First-principles data

compound & space group & method & remark & ΔEf [eV/atom] & lab value \\
\hline
SiO₂ & No. 62 & PBE & doubtful: it includes the strain energy of another functional's geometry & -2.52 & SiO2 (α): formation enthalpy = -910.7 kJ/mol (single crystal, 298.15 K, calorimetry) \\
SMoO₆ & No. 90 & PBEsol & - & -1.18 & - \\
Hg2WO4 & C2/c & r2SCAN+rVV10 & - & -1.51 & Hg2WO4 (phase not stated): formation enthalpy = -1.42 eV/atom (298 K) \\
CoFe₂Pt & No. 123 & AM05 & not the ground state; doubtful: it includes the strain energy of another functional's geometry & -0.05 & - \\
rock-salt NaBr & Fm-3m & PBE+D3(BJ) & - & -1.79 & formation enthalpy = -361 kJ/mol, or -1.871 eV/atom (compiled standard enthalpy) \\
NbW₂MoTe₈ & No. 187 & LDA & doubtful: it includes the strain energy of another functional's geometry & -0.23 & - \\
Sc₂InN₃ & No. 12 & LDA & doubtful: it includes the strain energy of another functional's geometry & -1.55 & - \\
TaSbO₅ & No. 38 & SCAN & - & -2.24 & - \\
CuSbTe2 & R3m & PET-OMat-S (machine-learned potential) & - & 0.07 & - \\
InAlAsBi & R3m & PBEsol & - & -0.08 & - \\
YScGaN₃ & No. 156 & LDA & - & -1.51 & - \\
Ge₄S₂SeTe & No. 6 & LDA & - & -0.23 & - \\
KNaH₂Te₂ & No. 6 & revPBE & doubtful: it includes the strain energy of another functional's geometry & -0.48 & - \\
In2Ga3AlSb6 & P3m1 & PBE & - & -0.14 & - \\
RuMoN₂ & No. 156 & PET-OMat-S (machine-learned potential) & - & 0.01 & - \\
Zr₂NbVSi₄ & No. 47 & PET-OMAD-S (machine-learned potential) & - & -0.45 & - \\
Cd₃ZnSe₄ & No. 65 & PBE & doubtful: it includes the strain energy of another functional's geometry & -0.44 & - \\
TiPd austenite & - & MACE-MPA-0 (machine-learned potential) & - & -0.46 & - \\
SbGa₃O₆ & No. 146 & SevenNet-l3i5+D3(BJ) (machine-learned potential) & - & -1.65 & - \\
MnPS₄ & No. 12 & rVV10 & - & -0.46 & - \\
full-Heusler Ni₂MnSn & - & PBE & - & -0.18 & formation enthalpy = -119 kJ/mol (give or take 0.03, by high-temperature direct reaction calorimetry) \\
Ti₄Al₂CN & No. 164 & PBE & - & -0.97 & - \\
GeTiN₂ & No. 166 & MACE-MPA-0 (machine-learned potential) & - & -0.43 & - \\
In₆P₅As & No. 21 & PBEsol & - & -0.20 & - \\
La₂Pd₂ZnSn & No. 7 & PET-OMat-S (machine-learned potential) & - & -0.75 & - \\
CdMg₃S₃Te & No. 156 & PET-OMAD-S (machine-learned potential) & - & -1.04 & - \\
PtZrS₄ & No. 164 & PET-OMat-S (machine-learned potential) & doubtful: it includes the strain energy of another functional's geometry & -0.94 & - \\
WFe & No. 65 & PET-OMat-S (machine-learned potential) & - & 0.16 & - \\
SnSiO₄ & No. 4 & SevenNet-l3i5+D3(BJ) (machine-learned potential) & - & -2.09 & - \\
B1 VC & - & PBE & - & -0.46 & formation enthalpy = -100.83 kJ/mol (298 K) \\
La₂Cl₃I₃ & No. 38 & PBE+D3(BJ) & - & -2.20 & - \\
In2Ga3AlN6 & Cm & PET-OMat-S (machine-learned potential) & - & -0.44 & - \\